At the r2SCAN+rVV10 level, TlSbS2 (R3) shows an electron DOS mass of 0.62 m_e, an electron effective mass in the lightest direction of 0.51 m_e, a maximum directional electron effective mass of 0.57 m_e, a splitting between the lowest and next conduction bands at the conduction band minimum of 0.14 eV, a valence-band DOS effective mass of 0.62 m_e and a minimum eigenvalue of the hole effective-mass tensor of 0.57 m_e.

At the an optimally tuned hybrid (PBE-based, with a spin-orbit correction) level, rhombohedral LiPbF3 (#161) shows a calculated band gap indirectness (E_dir − E_g) from the optimally tuned hybrid of 0.01 eV.

According to PBEsol, trigonal SrAl2SiP (#156) has a square-wire resistivity ρ (w = 8 nm, T = 300 K) of 35.4 μΩ·cm.

According to DD-r2SCANH with spin-orbit coupling, tetragonal LaCd2SbO6 (#86) has a calculated energy gap of 3.85 eV.

According to r2SCAN, hexagonal LuAuPb (#186) has a ρ of 13.31 g/cm3, a cohesive energy per atom of 4.13 eV atom⁻¹ and a DOS at the Fermi level of 0.141 per eV per atom.

According to r2SCAN, tetragonal HfAu (#129) has a minimum eigenvalue of the electron-phonon resistivity tensor ρ_e-ph at room temperature of 13.41 μΩ·cm, an electrical resistivity anisotropy ratio (max/min) of 1.91, a Ziman resistivity ρ_e-ph at T = 77 K (r²SCAN) of 3.09 μΩ·cm, a r2SCAN relative temperature coefficient of the electron-phonon resistivity, d(ln ρ)/dT, at room temperature of 0.35 % per K, a Drude relaxation time at room temperature (r2SCAN) of 15.2 fs and a plasma energy ħω_p (r2SCAN) of 4.49 eV.

At the r2SCAN level, cubic Ta2CrRu (#225) shows a ΔH_f of -0.27 eV atom⁻¹.

According to PBE, orthorhombic NbIrB (#62) has a volume of 12.7 Å^3/atom.

At the r2SCAN level, Na3(SeO4)F (P-43m) shows a magnetic moment of 0.00 μ_B/atom.

At the r2SCAN level, eta2-CuAl (C2/m) shows a volume of 14.2 Å^3/atom. Experiment gives CuAl (C2/m) a volume of 14.03 Å³/atom (diffraction).

At the r2SCAN level, cubic NaHg (#227) shows a solar absorptance of a flat surface of 37 %, a plasmonic figure of merit −ε′/ε″ at 800 nm of 1.33, an optical reflectivity at a wavelength of 800 nm of 72 %, a luminous transmittance in daylight (10 nm film) of 21 %, a reflectance difference between polarizations at 800 nm of 0 points and an intermediate principal plasma energy normalized to the largest of 1.

At the the Bethe-Salpeter equation (on r2SCAN's bands) level, hexagonal aluminium nitride (#194) (gap: G0W0) shows a BSE-calculated electron–hole binding energy of the lowest-lying spin-singlet exciton of 0.182 eV, an E(first bright exciton) − E(S_1) of 0.000 meV and a singlet–triplet energy gap ΔE_ST of 16.7 meV. In the lab, AlN (P63mc) shows an exciton binding energy of 48 meV.

At the r2SCAN+rVV10 level, HfTe5 (Cmcm) shows a ΔH_f of -0.50 eV atom⁻¹.

At the r2SCAN with independent particles and HSE06's gap level, orthorhombic NaCuO (#63) shows a polarization anisotropy of the absorption onset of 1.11 eV.

According to r2SCAN, Heusler ScCu2Ga (Fm-3m) has a volume of 14.4 Å^3/atom. Experiment gives it a volume of 14.59 Å³/atom (diffraction).

At the r2SCAN level, tetragonal Mn4Si7 (#116) shows a ρ of 5.39 g/cm3 and a cohesive energy per atom of 4.39 eV atom⁻¹. When Mn4Si7 (P-4c2) is measured, the density is 5.186 g/cm³ (tetragonal Mn4Si7 type).